DFT results

Calculations on TlGaSe2 [I4/mcm] with PET-OMAD-S (machine-learned potential) yield an E_form of -0.53 eV atom⁻¹.

Calculations on θ-tantalum nitride with optB88-vdW (remark: doubtful: it includes the strain energy of another functional's geometry) yield an E_form of -1.35 eV atom⁻¹. Experimentally, TaN (phase not stated) has a formation enthalpy of -59 kcal/mol (298 K).

With DFT-LDA, we obtain for 4H-zinc sulfide an E_form of -0.89 eV atom⁻¹. In the lab, ZnS (F-43m) shows a formation enthalpy of -205.98 kJ/mol (298 K, more stable of two crystalline forms).

Calculations on Bi₅AsSe₃Te₃ [P3m1, trigonal] with DFT-LDA yield an E_form of -0.16 eV atom⁻¹.

Calculations on Cd₅STe₄ [R3m, rhombohedral] with DFT (PBEsol) yield an E_form of -0.40 eV atom⁻¹.

With rVV10, we obtain for Ga2AlSb3 [P3m1] (remark: doubtful: it includes the strain energy of another functional's geometry) an E_form of -0.14 eV atom⁻¹.

With DFT (PBEsol), we obtain for WTi₃O₈ [Cm, monoclinic] an E_form of -2.97 eV atom⁻¹.

Calculations on VPt2Si3 [Pmc21] with DFT (PBE) yield an E_form of -0.62 eV atom⁻¹.

With optB86b-vdW, we obtain for WMo3S6Se2 [Pm] (remark: doubtful: it includes the strain energy of another functional's geometry) an E_form of -0.94 eV atom⁻¹.

Calculations on ScLuAl2S6 [P21/c] with SevenNet-0 (machine-learned potential) yield an E_form of -1.39 eV atom⁻¹.

With DFT (PBE), we obtain for ε-Ag₃Sn [Pmmn, orthorhombic] an E_form of -0.01 eV atom⁻¹. Measurements on it find a formation enthalpy of -18.76 kJ/mol, or -0.04862 eV/atom (298.15 K, solid-state EMF at 327-427 K).

With SevenNet-l3i5 (machine-learned potential), we obtain for Pd5NiGe3 [Amm2] an E_form of -0.51 eV atom⁻¹.

With r2SCAN meta-GGA, we obtain for HfZrTi₂Se₈ [Amm2, orthorhombic] (remark: doubtful: it includes the strain energy of another functional's geometry) an E_form of -1.05 eV atom⁻¹.

With vdW-DF-cx, we obtain for WMo₃O₁₂ [Pm, monoclinic] (remark: doubtful: it includes the strain energy of another functional's geometry) an E_form of -2.09 eV atom⁻¹.

Calculations on HgBi₂TiO₆ [P4mm, tetragonal] with MACE-MPA-0 (machine-learned potential) (remark: doubtful: it includes the strain energy of another functional's geometry) yield an E_form of -1.68 eV atom⁻¹.

Calculations on K₂Zn₆O₇ [P4₂/mnm, tetragonal] with MACE-MPA-0 (machine-learned potential) yield an E_form of -1.53 eV atom⁻¹.